DFT results

| Crystal | Space group | Functional | Result | experimental value |
|---|---|---|---|---|
| pyrite-type SiAs2 | - | optB86b-vdW | unit-cell parameter a 6.077 Å | a = 6.023 Å (diffraction) |
| URu2Si2 | I4/mmm | r2SCAN+rVV10 | unit-cell parameter a 4.153 Å; unit cell dimension c 9.520 Å | a = 4.121 Å (ThCr2Si2 type) |
| AuTeI | P21/c | r2SCAN-L | unit-cell parameter a 7.645 Å; b-axis lattice constant 7.837 Å; unit cell dimension c 7.342 Å; interaxial angle β 105.81 ° | a = 7.313, b = 7.624, c = 7.255 Å (crystal structure determination, on the paper's own axes) |
| LiBH4 | Pnma | r2SCAN+rVV10 | unit-cell parameter a 6.996 Å; b-axis lattice constant 4.343 Å; unit cell dimension c 6.560 Å | - |
| CdCl2 | R-3m | r2SCANh | unit-cell parameter a 3.860 Å; unit cell dimension c 18.366 Å | a = 3.85, c = 17.46 Å (CdCl2 type) |
| Li3NiCoMnO6 | C2 | AM05 | unit-cell parameter a 4.921 Å; b-axis lattice constant 8.557 Å; unit cell dimension c 4.991 Å; interaxial angle β 109.30 ° | - |
| K2CrO4 | Pnma | PBE+D3 | unit-cell parameter a 7.657 Å; b-axis lattice constant 5.905 Å; unit cell dimension c 10.400 Å | a = 5.92 Å (oP28, on the paper's own axes) |
| LiSrAlF6 (LiSAF) | - | LAK | unit-cell parameter a 5.058 Å; unit cell dimension c 10.306 Å | a = 5.084, c = 10.21 Å (LiCaAlF6 type) |
| Ba2YGaTe5 | Cmc21 | r2SCAN+rVV10 | unit-cell parameter a 4.467 Å; b-axis lattice constant 20.160 Å; unit cell dimension c 14.149 Å | a = 4.441, b = 20.035, c = 14.053 Å (153 K, diffraction, on the paper's own axes) |
| Ba3ThSe7 | Imm2 | vdW-DF2 | unit-cell parameter a 6.013 Å; b-axis lattice constant 12.891 Å; unit cell dimension c 9.859 Å | - |
| C15 LaRu2 | - | GGA-PBE | unit-cell parameter a 7.711 Å | a = 7.702 Å (cubic Laves phase, MgCu2 type) |
| beta-PbF2 | - | r²SCAN | unit-cell parameter a 5.924 Å | a = 5.925 Å (fluorite) |
| Ca4GdO(BO3)3 | Cm | revPBE+D3 | unit-cell parameter a 8.088 Å; b-axis lattice constant 16.050 Å; unit cell dimension c 3.549 Å; interaxial angle β 101.13 ° | a = 8.105, b = 16.032, c = 3.56 Å (295 K, powder XRD, on the paper's own axes) |
| D88 Zr5Si3 | - | PBE+D3 | unit-cell parameter a 7.918 Å; unit cell dimension c 5.501 Å | a = 7.885, c = 5.558 Å (Mn5Si3 type) |
| delafossite CuInO2 | R-3m | r2SCAN0 | unit-cell parameter a 3.283 Å; unit cell dimension c 17.264 Å | a = 3.29, c = 17.39 Å (3-layer polytype, powder) |
| cubic GaAs | - | MS2 | unit-cell parameter a 5.657 Å | a = 5.654 Å (zincblende) |
| LuCoC2 | Amm2 | revPBE+D3 | unit-cell parameter a 3.374 Å; b-axis lattice constant 4.452 Å; unit cell dimension c 5.906 Å | a = 3.423, b = 4.489, c = 5.992 Å (orthorhombic CeNiC2-type, 298 K, Amm2 setting, single crystal XRD, on the paper's own axes) |
| monazite LaPO4 | - | r²SCAN | unit-cell parameter a 6.511 Å; b-axis lattice constant 7.098 Å; unit cell dimension c 8.299 Å; interaxial angle β 126.42 ° | a = 6.839, b = 7.075, c = 6.508 Å (monazite, P21/n setting, powder XRD, on the paper's own axes) |
| CsSbSe2 | P21/c | r2SCAN0 | unit-cell parameter a 7.924 Å; b-axis lattice constant 10.324 Å; unit cell dimension c 7.354 Å; interaxial angle β 100.85 ° | - |
| FeGa3 | P42/mnm | revPBE+D3 | unit-cell parameter a 6.197 Å; unit cell dimension c 6.436 Å | a = 6.262, c = 6.556 Å |
| Ba2ZrS4 | I4/mmm | PBE0 | unit-cell parameter a 4.971 Å; unit cell dimension c 15.750 Å | a = 4.854, c = 15.911 Å (single crystal, 100 K, single-crystal X-ray diffraction) |
| rock-salt RbI | Fm-3m | r²SCAN | unit-cell parameter a 7.415 Å | a = 7.34 Å |
| α-As | - | SCAN | unit-cell parameter a 3.766 Å; unit cell dimension c 10.715 Å | a = 3.768, c = 10.574 Å (arsenic type) |
| Rb2Cu2TiS4 | P42/mcm | optB86b-vdW | unit-cell parameter a 5.569 Å; unit cell dimension c 13.137 Å | a = 5.605, c = 13.154 Å (153 K, X-ray diffraction) |